Task: estimate the WC result for HfTi2V6Mn3 in Immm.
Answer: computed band gap 0.00 eV

As measured, ZnIn2S4 (R3m) has a band gap of 2.99 eV (single crystal, 91 K, optical absorption).
Q: What does HSEsol give for rhombohedral ZnIn2S4 in R3m?
A: The computed band gap is 1.08 eV.

Q: What does AM05 give for Cr2Ir in Fd-3m?
A: The computed band gap is 0.00 eV.

Task: estimate the LAK result for Ge3S2Se4 in P-3m1 (remark: doubtful: the gap is so narrow that the bands may be crossed or inverted).
Answer: computed band gap 0.14 eV

Task: estimate the r2SCAN result for ScMnCo4 in F-43m.
Answer: computed band gap 0.00 eV

Q: What does HSE06 give for YLi5F8 in I-4m2 (remark: doubtful: two programs disagree under PBEsol)?
A: The computed band gap is 10.05 eV.

Task: estimate the HSE06 result for La3GeTe2 in P-3m1.
Answer: computed band gap 0.00 eV

When unstrained CuAlSe2 (chalcopyrite, I-42d) is measured, the band gap is 2.7 eV (direct).
Q: What does HSE06+D3 give for CuAu-ordered CuAlSe2 (-1.6% uniaxial strain along [110]) (remark: doubtful: the cell may not be fully relaxed)?
A: The computed band gap is 2.16 eV.

Task: estimate the r²SCAN+rVV10 result for In2ScAlO6 in R-3.
Answer: computed band gap 2.99 eV

Task: estimate the PBEsol+DMFT result for LaRu2Ga3 in P6/mmm.
Answer: computed band gap 0.00 eV

In experiments on unstrained LaGaO3 (orthorhombic perovskite, Pnma), the band gap is 4.4 eV.
Q: What does WC give for rhombohedral LaGaO3 (+3.6% biaxial strain in the (0001) plane)?
A: The computed band gap is 2.79 eV.

As measured, Ag2CdSiS4 (Pmn21) has a band gap of 2.56 eV (powder, diffuse reflectance).
Q: What does r2SCAN give for Ag2CdSiS4 in I-42m?
A: The computed band gap is 1.41 eV.